Simulation summary

crystal & space group & system & functional & remark & volume [Å³ per atom] & expt. \\
\hline
moschelite (dimercury diiodide) & - & P = 0.5 GPa & rev-vdW-DF2 & - & 34.9 & HgI (I4/mmm) at ambient pressure: volume 34.92 Å³/atom (150 K, diffraction) \\
CuAs2O4 & P42/mbc & -0.75% biaxial strain in the (110) plane & PET-OMat-S+D3(BJ) (machine-learned potential) & - & 14.9 & unstrained CuAs2O4 (P42/mbc): volume 14.69 Å³/atom (diffraction) \\
TaZr$_5$Si$_4$ & P4/m & (001) plane strained biaxially by +1.2% & PET-OMAD-S (machine-learned potential) & - & 17.9 & - \\
ZnPd$_3$Sr$_2$Ge$_4$ & P$\bar{4}$m2 & - & DFT (PBEsol) & - & 19.4 & - \\
GaNaTe2 & R-3m & - & r2SCAN meta-GGA & - & 27.6 & - \\
GaInO$_3$ & P6$_1$ & - & PET-MAD-S 1.6 (machine-learned potential) & - & 15.7 & GaInO3 (P63/mmc): volume 11.42 Å³/atom (diffraction) \\
Al$_3$Tl$_2$In$_2$P$_7$ & R3m & - & DFT (PBEsol) & - & 23.6 & - \\
AuZnSb & P6$_3$mc & - & r2SCAN meta-GGA & - & 21.8 & - \\
SnIn$_2$MgO$_6$ & P$\bar{3}$m1 & - & HSE06+D3 & - & 12.8 & - \\
Cu$_2$SrSiS$_4$ & P$\bar{4}$2c & P = 3 GPa & HSE06 hybrid DFT & - & 20.6 & - \\
BiGaSe$_2$Te & P3m1 & - & r2SCAN+D3(BJ) & - & 26.9 & - \\
CdMg$_2$Br$_6$ & C2/m & - & rev-vdW-DF2 & - & 27.6 & - \\
MoNb$_2$O$_8$ & Cmm2 & - & PET-OMat-S (machine-learned potential) & - & 14.6 & - \\
Cr3Rh13 & Amm2 & - & DFT (PBEsol) & - & 13.2 & - \\
Cu$_2$Pt$_3$Rh$_2$ & R3m & P = 4 GPa & DFT (PBEsol) & - & 13.5 & - \\
AgPt$_2$Cr & P4/mmm & - & DFT (PBEsol) & - & 14.6 & - \\
BaAs$_2$O$_6$ & C2/c & +1.5% uniaxial deformation along [001] & DFT (PBEsol) & - & 14.2 & - \\
BaCaTi$_2$O$_6$ & Amm2, orthorhombic & -3% biaxial strain in the (010) plane & r2SCAN meta-GGA & - & 11.7 & - \\
C$_4$Te$_6$ & P2$_1$/c & P = 4 GPa & PET-OMAD-S+D3(BJ) (machine-learned potential) & - & 20.4 & - \\
AlFe$_5$Mn$_2$ & I4/mmm & - & MACE-MPA-0 (machine-learned potential) & - & 11.5 & - \\
Ni$_3$CoV$_4$Si$_4$ & Pmm2 & P = 2 GPa & HSE06 hybrid DFT & - & 13.1 & - \\
PtCo$_4$Nb & F$\bar{4}$3m & (001) plane strained biaxially by -1.5% & PET-OMat-S (machine-learned potential) & - & 12.4 & - \\
PtMn$_3$ & Pm$\bar{3}$n & - & SevenNet-l3i5 (machine-learned potential) & - & 13.9 & PtMn3 (Pm-3m): volume 14.08 Å³/atom (diffraction) \\
AlFeMn$_2$ & Fm$\bar{3}$m & - & TM & not the ground state & 12.1 & - \\
Ti$_2$WV$_3$C$_6$ & P$\bar{3}$m1 & - & DFT (PBEsol) & - & 9.4 & - \\
BiAgBa & P6$_3$/mmc & (11$\bar{2}$0) plane strained biaxially by -3% & DFT (PBEsol) & - & 30.6 & unstrained BiAgBa (P63/mmc): volume 32.39 Å³/atom (diffraction) \\
CuCo$_5$Pt$_2$ & Cmmm & - & DFT-LDA & - & 11.5 & - \\
As2S5 & C2/m & - & rev-vdW-DF2 & - & 23.1 & - \\
FeOI & P2/c & - & r2SCAN+rVV10 & - & 20.4 & - \\
C$_2$F$_3$N & P2$_1$/c & P = 1.5 GPa & r2SCAN+D3(BJ) & - & 12.6 & - \\
ordered Ta$_{0.5}$Nb$_{0.5}$Sn$_2$ & I422 & (110) plane strained biaxially by +3% & SevenNet-l3i5 (machine-learned potential) & - & 23.4 & - \\
Be$_2$Cd$_5$Se$_2$Te$_5$ & R3m & - & SevenNet-l3i5+D3(BJ) (machine-learned potential) & - & 29.2 & - \\